First-principles data

| crystal | space group | theory | result | measured |
|---|---|---|---|---|
| Ga2Se2Te | R3m | rev-vdW-DF2 | volume per atom 24 Å^3/atom | Ga2Se2Te (I41md): volume 28.26 Å³/atom (diffraction) |
| LaCuPb | P6_3/mmc | LDA (VWN) | computed band gap Eg 0.0 eV | - |